Computed values

According to MGGAC, the (010) surface of Li3BrI2 (Imm2) (13.1 Å film) has a calculated bandgap of 5.90 eV.
According to DFT-r2SCAN, the neutral point defect Cu_Ga (site 3 of 3) in Ca2Ni3CuGa4 (P-4m2, No. 115) (30-atom cell) has a density of states within about 0.4 eV of the Fermi energy of 0.498 states/eV per atom.
At the r²SCAN+SOC level, Na4BaAs2 (R-3m, No. 166) shows an average electron effective mass of 0.13 m_e.
At the DFT-r2SCAN level, ordered Hg0.6Zn0.4Te (1 0 0) (C2, No. 5) (5.0 Å film) shows a valence band maximum below the vacuum level of 5.24 eV.
At the SOGGA level, Mg2LaPd (Cmcm) shows a density of states within about 0.4 eV of the Fermi energy of 0.581 states/eV per atom.
At the DFT-HSE06 level, the point defect Al_Zn in ordered Mg0.625Zn0.375 (P6_3/mcm, No. 193) (1 in 12) shows an energy of substitution of 0.30 eV.
According to DSH, the neutral point defect Ar_i in KCu2BiCl6 (P-1, No. 2) (30-atom cell) has a calculated max. energy gap near EF of 5.082 eV and a calculated HOMO-LUMO gap of 5.082 eV.
According to DFT-HSE06, the point defect Sn_Ge in orthorhombic Cu2GeSe3 (Imm2, No. 44) (1 in 5) (remark: doubtful: the average over energy may be far from the value at the Fermi level itself, and can even change the other way) has a density of states within about 0.4 eV of the Fermi energy of 0.051 states/eV per atom.
According to BLYP, Heusler ZrAu2In (Fm-3m) has a density of states within about 0.4 eV of the Fermi energy of 0.386 states/eV per atom.
At the DFT-PBEsol level, Pd6NiAl2 (Fmmm, No. 69) shows a Debye temperature (elastic) of 341.6 K.
At the rVV10 level, Sn2NiF6 (P-3) shows a V/N of 13.7 Å^3/atom.
At the DFT-PBEsol level, Pd2Ni2SnGe (P-1) shows a ΔEf of -0.40 eV/atom.
According to vdW-DF-cx, the point defect B_Si in Cu2MnSiSe4 (I-42m, No. 121) (1 in 4) (remark: doubtful: it includes the strain energy of another functional's geometry) has an energy of substitution of 0.75 eV.
According to DFT-PBEsol, ordered ZnS0.6Se0.4 (1 0 0) (Imm2, No. 44) (7.7 Å film) has an EA of 3.67 eV.
At the vdW-DF2 level, Bi2S2Te (R3m, No. 160) shows a calculated max. energy gap near EF of 0.704 eV and a calculated HOMO-LUMO gap of 0.704 eV.
At the DFT-PBEsol level, PrCu2Si2 (I4/mmm, No. 139) shows a density of states within about 0.2 eV of the Fermi energy of 1.703 states/eV per atom, a spin polarization near the Fermi level of 83.48 % and a maximum local spin moment of 1.826 μ_B. When it is measured, the ordered moment is 2.51 μB (for Pr).
According to DFT-r2SCAN, the neutral point defect V_Si (site 2 of 2) in ordered Zr0.5Ti0.5PtSi (P-4m2, No. 115) (48-atom cell, from the pure elements) has a formation energy E_f of 4.02 eV.
According to r²SCAN+D3(BJ), the point defect Hf_La in LaAl3O6 (C2/c, No. 15) (1 in 4) (remark: doubtful: differences from other cells or methods may come from unequal k-meshes, smearings or other settings) has a maximum local spin moment of 0.380 μ_B.
At the DFT-HSE06 level, the neutral point defect B_Pt (6-fold site) in BaLaPt8B2 (P6/mmm, No. 191) (36-atom cell, from the pure elements) (remark: doubtful: it includes the strain energy of another functional's geometry) shows a formation energy E_f of 2.02 eV.
At the r²SCAN+SOC level, the neutral point defect V_Ag (site 3 of 3) in Ba6Ag5Ga (C2/m, No. 12) (24-atom cell, from the pure elements) (remark: doubtful: it includes the strain energy of another functional's geometry) shows a formation energy E_f of 0.43 eV.
According to HISS, ordered W0.6Mo0.4SSe (Cm, No. 8) has a reciprocal of the direction-averaged inverse hole effective mass of 0.682 m_e.
At the optB88-vdW level, the point defect Cd_Ta in TaMoN (P4/nmm, No. 129) (1 in 8) (remark: doubtful: it includes the strain energy of another functional's geometry) shows an energy of substitution of 3.59 eV.
According to DFT-r2SCAN, the point defect Li_Pd (4-fold site) in ScPd7Ga2 (I4/mmm, No. 139) (14.3% Li) has a unit-cell edge length a of 4.025 angstrom, a c of 19.92 angstrom, an average of the 4 shortest interatomic distances from the doping site of 2.547 angstrom and a lattice volume change on a per-atom basis of 0.537 %.
According to DFT-HSE06, the neutral point defect V_Ge (next to 4 Sn) in ordered Sn0.2Ge0.6Si0.2 (P1, No. 1) (30-atom cell) has a density of states within about 0.4 eV of the Fermi energy of 0.182 states/eV per atom.
At the BEEF-vdW level, N substituting for S (site 8 of 8) in Hf2ZrTiS8 (P1) (1 in 16) (remark: doubtful: it includes the strain energy of another functional's geometry) shows an energy of substitution of 1.71 eV.
According to DFT-r2SCAN, the point defect Bi_Hf in HfSe (I4_1md, No. 109) (1 in 18) (remark: doubtful: the moment doesn't fit the electron count, so bands are partly filled on this k-mesh) has a total spin moment per cell of 0.641 μ_B and a maximum local spin moment of 0.072 μ_B.
According to PET-OMat-S (machine-learned potential), V3W3Ge2 (10-10) (R32, No. 155) (3.9 Å film) has a surface energy of 2.27 J/m2.
At the DFT-r2SCAN level, Y2Ni2Ga (0 1 0) (Immm, No. 71) (13.2 Å film) shows a work function Φ of 3.74 eV.
At the DFT-r2SCAN level, B5SbAs4 (11-20) (R3m, No. 160) (3.4 Å film) shows a surface energy of 1.01 J/m2.
According to DFT-r2SCAN, K3NO3 (I4cm, No. 108) has a unit-cell edge length a of 7.157 angstrom and a c of 10.37 angstrom. As measured, K3NO3 (I4cm) has a = 7.269, c = 10.463 Å (diffraction).
At the DFT-PBEsol level, Ba2SrMg (1 1 0) (P4/mmm, No. 123) (15.3 Å film) (remark: doubtful: the differences between the cells may be largely numerical noise or rounding) shows a work function Φ of 2.56 eV.
According to r²SCAN+D3(BJ), a two-dimensional (2D) nanosheet of ordered W0.5Mo0.5S1.5Te0.5 (Pm, No. 6) (1 layer) has a reciprocal of the direction-averaged inverse hole effective mass of 3.424 m_e.